Computed values

formula  symmetry  lab value  theory  remark  average volume per atom [Å³/atom]
AgPS3  Immm  AgPS3 (C2/m): volume 21.13 Å³/atom (diffraction)  LDA  doubtful: it relaxed to a cell whose proportions differ from the given one's by over 8%  21
Al1 Sc1 Zr2  I-4m2  -  PET-OMAD-S (machine-learned potential)  -  20